Computed values

formula & space group & experimental value & functional & volume [Å³ per atom] \\
\hline
SrZrO3 & Amm2 & SrZrO3 (Pnma): volume = 13.79 Å³/atom (diffraction) & DFT (PBE) & 14.6 \\